DFT results

Compound & Symmetry & System & Functional & Remark & Result & measured \\
\hline
KEuPSe4 & P21/m & - & r2SCAN+rVV10 & - & calculated energy band gap 0.16 eV & band gap 1.88 eV \\
FeB-type YPt & Pnma & - & B3LYP & - & ΔEf -1.57 eV per atom & formation enthalpy -208 kJ/mol (powder, direct synthesis calorimetry at 1473 K) \\
TiNiSb & F-43m & - & rev-vdW-DF2 & - & ΔEf -0.49 eV per atom & - \\
palladium iodate (Pd(IO3)2) & Pbca & - & vdW-DF-cx & - & calculated energy band gap 1.02 eV & - \\
chalcopyrite copper gallium telluride & - & - & vdW-DF2 & - & average volume per atom 31.4 Å³/atom & - \\
NaAsS2 & P21/c & - & r2SCAN+D3 & - & calculated smallest valence-to-conduction band separation at the same k-point 1.67 eV & band gap 2.23 eV \\
FeSi-type rhenium monosilicide & - & - & revTPSS & - & unit cell dimension a 4.749 Å & a = 4.775 Å (powder) \\
szomolnokite (FeSO4·H2O) & C2/c & - & revPBE+D3 & D3 may have made this false & isotropic modulus of rigidity 23.4 GPa; Young's modulus of a randomly oriented polycrystal 60.5 GPa; isotropic Poisson ratio ν 0.294; elastic modulus C11 114 GPa; elastic modulus C12 55.3 GPa; elastic modulus C13 29.3 GPa & - \\
CdSc2S4 thiospinel & - & - & optB86b-vdW & - & ΔEf -1.66 eV per atom & - \\
monoclinic CaSi2O5 & - & - & HSEsol & - & isotropic modulus of rigidity 80.8 GPa; Young's modulus of a randomly oriented polycrystal 212 GPa; isotropic Poisson ratio ν 0.310; elastic modulus C11 284 GPa; elastic modulus C12 95.7 GPa; elastic modulus C13 98.9 GPa & - \\
alpha-bismuth tantalate & - & - & DFT (PBE) & - & average volume per atom 14.3 Å³/atom & volume 13.72 Å³/atom (diffraction) \\
BGO (BGO) & - & based on the r2SCAN crystal structure & LC-ωPBE & - & calculated energy band gap 10.07 eV & band gap 4.1 eV (eulytite, 298 K, approximate value) \\